| Compound | Space group | System | Method | Remark | Result | experimental value |
|---|---|---|---|---|---|---|
| Ge3As2Te6 | R-3m, rhombohedral | - | r2SCAN+rVV10 | - | formation energy -0.01 eV/atom | - |
| ZrTi2Al | Amm2 | - | DFT (r2SCAN) | - | formation energy -0.25 eV/atom | - |
| Be2Si2As3P | C2 | - | DFT (r2SCAN) | - | bulk elastic modulus 88 GPa | - |
| Sr2P4O12·6H2O | P-1, triclinic | - | r2SCAN+rVV10 | - | net spin moment 0.00 Bohr magnetons per atom | - |
| Ca5P3H | P6_3/mcm, hexagonal | (10-11) slab | r2SCAN+rVV10 | perhaps lowered by a distortion | surface energy 0.99 J m⁻² | - |
| L12 FePd3 | - | (100) slab | DFT (r2SCAN) | - | surface energy 1.85 J m⁻² | - |
| Ta4MoFe | P4/mmm, tetragonal | (110) slab | DFT (r2SCAN) | - | surface energy 2.79 J m⁻² | - |
| CaHg8 | I4/mmm, tetragonal | - | DFT (r2SCAN) | - | net spin moment 0.00 Bohr magnetons per atom | - |
| CaIr3Ga2 | P6/mmm, hexagonal | - | DFT (r2SCAN) | - | atomic volume 17.2 A^3/atom | - |
| Mg2VO3 | P-3m1, trigonal | start: HSE06 | G0W0@HSE06 | - | Eg (G0W0/HSE06) 3.85 eV; minimum spin-conserving direct band gap (HSE06+G0W0) 4.11 eV; energy separation between spin-up and spin-down conduction band minima from one-shot GW on HSE06 0.00 eV; splitting between majority- and minority-spin valence band edges in HSE06-based G0W0 0.00 eV | - |
| infinite-layer SrCuO2 | - | - | DFT (r2SCAN) | - | ρ 5.78 g/cc; energy above the convex hull of competing phases 9 meV/atom; cohesive energy per atom 4.77 eV/atom | SrCuO2 (Cmcm): density = 5.32 g/cm³ (single crystal, X-ray density) |
| Fe9O10 | P-1, triclinic | - | r2SCAN+U | - | energy gain of the lowest magnetic state found (collinear or noncollinear) over the trial's own order 5.1 meV per magnetic atom; energy lowering due to spin noncollinearity with the structure frozen 1.4 meV per magnetic atom; noncollinear (NCL) energy gain ΔE vs. the lowest collinear (CL) state 0.0 meV per magnetic atom; noncoplanar stabilization energy relative to the most stable coplanar or collinear spin configuration 0.0 meV per magnetic atom; EFM − E_min (minimum over collinear and non-collinear orders) 50 meV per magnetic atom; μ₀M (noncollinearity allowed) 0.00 T | - |
| L11 PdAg | R-3m, rhombohedral | - | derived from r2SCAN and from the RPA on the volume (on r2SCAN's orbitals) | - | relative shrinkage in the random-phase approximation (RPA) 0.5 % | - |
| rock-salt GaN | Fm-3m | - | DFT (r2SCAN) | - | atomic volume 9.4 A^3/atom | GaN (P63mc): volume = 11.52 Å³/atom (diffraction) |
| KBiO2 | C2/c | - | hybrid DFT (HSE06) | - | calculated band gap 2.71 eV | - |
| UCo5 | R-3m, rhombohedral | - | DFT (r2SCAN) | - | atomic volume 13.1 A^3/atom | volume = 13.32 Å³/atom (diffraction) |
| Ca2AuZn3 | Cm, monoclinic | - | DFT (r2SCAN) | - | formation energy -0.48 eV/atom | - |
| Li2Cu5Si4O14 | P-1, triclinic | - | hybrid DFT (HSE06) | - | maximum local magnetic moment 0.77 Bohr magnetons; μ_0M_s 0.00 T; ferromagnetic stabilization energy relative to the lowest competing magnetic order -4 meV per magnetic atom | - |
| CaMg3(CO3)4 | R32, rhombohedral | - | diffusion Monte Carlo on cohesion (with LDA's fixed nodes, against r2SCAN) | - | change in cohesive energy on going from DFT to diffusion QMC -0.09 eV/atom | - |
| CuAl2-type FeGe2 | - | double counting: fixed, kelvin: 600 | r2SCAN+DMFT at 600 K with a fixed double counting, paramagnetic | - | charge gap of the paramagnetic DMFT solution 0.0 eV; maximum persistent local magnetic moment along one axis in the paramagnetic state (DMFT) 0.92 Bohr magnetons | FeGe2 (I4/mcm): band gap = 0 eV (metallic, no gap) |
| Ba3SrO4 | Amm2, orthorhombic | - | diffusion Monte Carlo on cohesion (with LDA's fixed nodes, against r2SCAN) | - | change in cohesive energy on going from DFT to diffusion QMC -0.17 eV/atom | - |
| L10 MnGa | P4/mmm | - | revTPSS | - | net spin moment 1.24 Bohr magnetons per atom | - |
| Cu2CoO4 | Fd-3m, cubic | - | r2SCAN+U+rVV10 | - | calculated band gap 0.00 eV | - |
| DyAg2Al2 | P4/nmm, tetragonal | - | DFT (r2SCAN) | - | bulk elastic modulus 93 GPa | - |